C2HgN2O2 (Cmce): calculated and measured properties

Band gap. Calculations give 5.04 eV with HSE06+D3, 3.50 eV with LDA, 6.14 eV with GLLB-SC, 3.42 eV with vdW-DF-cx, 4.89 eV with B1WC, 7.99 eV with CAM-B3LYP, 6.47 eV with GW (G0W0 from HSE06), 4.10 eV with mBEEF, 3.98 eV with r²SCAN, 3.56 eV with rev-vdW-DF2, 6.43 eV with evGW0@r2SCAN, 4.00 eV with r2SCAN+D3(BJ), 3.65 eV with vdW-DF3-opt2 and 4.98 eV with HSE06+D3(BJ). Experiment gives 4.4 eV (optical gap, optical measurement).

Formation energy. Calculations give 0.389 eV/atom with r²SCAN, 0.375 eV/atom with vdW-DF-cx, 0.331 eV/atom with rev-vdW-DF2 and 0.35 eV/atom with r2SCAN+D3(BJ). In the lab it is 267.7 kJ/mol, or 0.3964 eV/atom (formation enthalpy).

Density. Calculations give 4.26 g/cm³ with r²SCAN, 4.204 g/cm³ with HSE06+D3 and 4.502 g/cm³ with r2SCAN+D3(BJ). In the lab it is 4.42 g/cm³ (fulminate).